According to rigid-ion Morse (force field), orthorhombic tridymite (SiO2) (space group C2221) (-0.75% strain applied along the [100] axis) has a volume of 15.0 Å³ per atom. In experiments on unstrained SiO2 (C2221), the volume is 15.08 Å³/atom (diffraction). According to GGA-PBEsol, a freestanding sheet of AgBP2S6 (in-plane strain: +1.5%, biaxial) has a calculated band gap of 1.16 eV. According to GGA-PBEsol, tetragonal Zn4SnSiO8 (space group I-4) (keeping the Zn4GeSiO8 lattice) has a mean electron mass of 0.26 electron masses. According to GGA-PBE, LiNbO3-type LiTaO3 (input structure in space group R3c) has an energy of formation of -2.73 eV per atom. Measurements on LiTaO3 (R3c) find a formation enthalpy of -1416 kJ/mol (rhombohedral, powder, 298 K, oxide melt solution calorimetry with thermochemical cycle). At the PET-MAD-S 1.6 (machine-learned potential) level, rhombohedral SnGeTe2 (space group R-3m) shows a volume of 29.5 Å³ per atom. At the MACE-MPA-0 (machine-learned potential) level, InAlO3 (space group R3c) shows a bulk modulus of 167 GPa. According to r2SCAN meta-GGA, Ti3C2Si (space group P63/mmc) has a density of states within about 0.4 eV of the Fermi level of 0.304 states/eV per atom. At the r2SCAN meta-GGA level, monoclinic TaSi2CGe2 (space group Cm) shows a mean distance from the Ta site to its first shell of neighbours of 2.100 Å. According to GW (G₀W₀@LDA), trigonal HfSnS4 (space group P3m1) (biaxially strained by -1% in the (0001) plane) has a calculated band gap of 2.06 eV. According to r2SCAN meta-GGA, monoclinic InB5AsSb5 (space group Cm) has an energy of formation of 0.37 eV per atom. According to PBE+D3, bismuthinite (Bi2S3) (+2.4% equibiaxial strain in (001), other strain components zero) has a calculated band gap of 1.34 eV. Experimentally, unstrained Bi2S3 (Pnma) has a band gap of 1.3 eV (direct). According to rev-vdW-DF2, orthorhombic TiW2NbSi4 (space group Pmm2) (+1% strain applied along the [010] axis) has a density of states within about 0.2 eV of the Fermi level of 0.488 states/eV per atom, an energy relative to the unstrained cell of 0.485 meV/atom and a uniaxial stress, positive in tension of 1.631 GPa. At the SevenNet-l3i5 (machine-learned potential) level, trigonal MgHgSe2 (space group P3m1) (-2.25% uniaxial deformation along [1-100], cell otherwise fixed) (remark: without LO-TO splitting) shows a top optical phonon of 261 cm⁻¹. At the GGA-PBE level, hexagonal MoZrN2 (space group P63/mmc) shows a volume of 11.1 Å³ per atom. According to GGA-PBE, trigonal MgCdZnSe3 (space group P3m1) (keeping the MgCdZnS3 lattice) (remark: without LO-TO splitting) has a top optical phonon of 355 cm⁻¹. At the DFT-LDA level, 1T-Li2MnO2 (+1% strain applied along the [0001] axis) shows a largest spin moment on one atom of 4.286 μB.